Simulation summary

Compound, Space group, System, Theory, Remark, Volume [Å³ per atom], experimental value
CoFeAl, I4mm, -, EAM (force field), -, 12.6, -
rock-salt ScP, Fm3̄m, -, HSE06 hybrid DFT, -, 18.7, volume 18.74 Å³/atom (diffraction)
NbMoSe₄, Amm2, -, r²SCAN+D3(BJ), -, 21.3, -
TiIrGe, Pnma, -, HSE06 hybrid DFT, -, 15.1, -
YHf₂Al₄, I4/mmm, (001) plane strained biaxially by +0.8%, DFT (PBEsol), -, 20.0, -
BeSe2, C2/m, at 2 GPa, GFN1-xTB (tight binding), doubtful, 17.7, -
Sr3SiO, Pnma, +2.4% biaxial strain in the (001) plane, MACE-MPA-0 (machine-learned potential), -, 26.5, unstrained Sr3SiO (Pnma): volume 25.54 Å³/atom (diffraction)
orthorhombic BeSiN₂, Pna2₁, (001) plane strained biaxially by -1.5%, PET-OMAD-S (machine-learned potential), -, 8.1, unstrained BeSiN2 (Pna21): volume 8.36 Å³/atom (diffraction)